Calculated properties

| compound | space group | system | theory | result | experimental value |
|---|---|---|---|---|---|
| La2CuTiO6 | C2/c | transition: Néel | HSE06 fit to orders, Monte Carlo | Néel temperature from HSE06 energy mapping 185 K | - |
| Mg2NbN3 | Cmme, no. 67 | - | DFT-r2SCAN | mean atomic volume 13.0 Å³/atom | - |
| cubic perovskite caesium magnesium fluoride | - | (100) surface | DFT-r2SCAN | surface formation energy 0.39 J/m^2 | - |
| GeBN2Cl | P3, no. 143 | - | r2SCAN+rVV10 | mean atomic volume 15.6 Å³/atom | - |
| CaGaAlSe4 | P4/nbm, no. 125 | - | r2SCAN+rVV10 | magnetization M 0.00 μB per atom | - |
| CrVO4-type gallium(III) phosphate | - | - | DFT-r2SCAN | computed energy band gap 4.11 eV | GaPO4 (P3121): band gap = 7.1 eV |
| Mo2Mn4Zn3Al2B2 | Cmmm, no. 65 | - | DFT-r2SCAN | modulus of rigidity (G) 82 GPa; elastic modulus 204 GPa | - |
| Sr2CrRuO6 | R-3, no. 148 | - | r2SCANh | r2SCANh band gap 1.65 eV; minimum direct gap minus fundamental gap from r2SCANh 0.17 eV | - |
| Ba2CrRuO6 | P-3m1, no. 164 | - | DFT-r2SCAN | modulus of rigidity (G) 81 GPa; elastic modulus 203 GPa | - |
| manganic fluoride (MnF3) | C2/c, no. 15 | - | r2SCAN+U+rVV10 | magnetization M 1.00 μB per atom | - |
| Ga2NbO5 | P1, no. 1 | - | DFT-r2SCAN | mean atomic volume 11.8 Å³/atom | - |
| MnRuIrSi | F-43m | - | DFT-r2SCAN | compression modulus 261 GPa | - |
| Sn3NbTe5 | P1, no. 1 | - | r2SCAN+rVV10 | mean atomic volume 31.3 Å³/atom | - |
| BaCa2LaMnFeNb2O12 | Cc, no. 9 | - | r2SCANh | computed energy band gap 1.76 eV | - |
| Ta5Re2Os8Al5 | P4/mmm, no. 123 | (101) surface | DFT-r2SCAN | surface formation energy 3.22 J/m^2 | - |
| LiCuFe3Se4 | P-43m, no. 215 | (221) surface | DFT-r2SCAN | surface formation energy 0.43 J/m^2 | - |
| HfTi7 | Im-3m, no. 229 | u: 4.6, double counting: fixed, bands: pbesol, kelvin: 600 | PBEsol+DMFT at 600 K with U = 4.6 eV and a fixed double counting, paramagnetic | DMFT spectral gap in the paramagnetic state 0.0 eV; mass enhancement m*/m from DFT+DMFT 1.39; Sommerfeld coefficient γ per formula unit from DMFT 62.5 mJ/(mol K²); max. long-lived local moment mz (DMFT, PM phase) 0.47 μB; maximum instantaneous local moment along a single axis (DMFT) 1.74 μB | - |
| MnAlN2 | I-42d | - | DFT-r2SCAN | modulus of rigidity (G) 78 GPa; elastic modulus 205 GPa | - |
| CuTi2SbO6 | P-1, no. 2 | - | r2SCAN+rVV10 | mean atomic volume 13.0 Å³/atom | - |
| Rh4SbTe3 | Pm, no. 6 | - | DFT-r2SCAN | crystallographic density Dx 9.23 g/cc; E_compound − E_competing phases 64 meV/atom; E_coh 4.25 eV atom⁻¹; D(EF) 0.41 per eV per atom | - |
| Sr3Er2Ru12O36 | R-3m, no. 166 | - | DFT-r2SCAN | formation enthalpy -1.63 eV atom⁻¹ | - |
| Cu2OF2 | Fddd, no. 70 | - | r2SCAN+U+rVV10 | energy of the lowest non-altermagnetic order relative to the lowest altermagnetic order -5.2 meV per magnetic atom | - |
| SrMgFe4O8 | P-31m, no. 162 | - | DFT-HSE06 | largest atom-resolved magnetic moment 3.68 μB; magnetic polarization J 0.00 T; energy advantage of parallel spin alignment over the best alternative arrangement -321 meV per magnetic atom | - |
| Ca2SnS4 | Pmn2_1, no. 31 | - | r2SCAN+rVV10 | modulus of rigidity (G) 21 GPa; elastic modulus 54 GPa | - |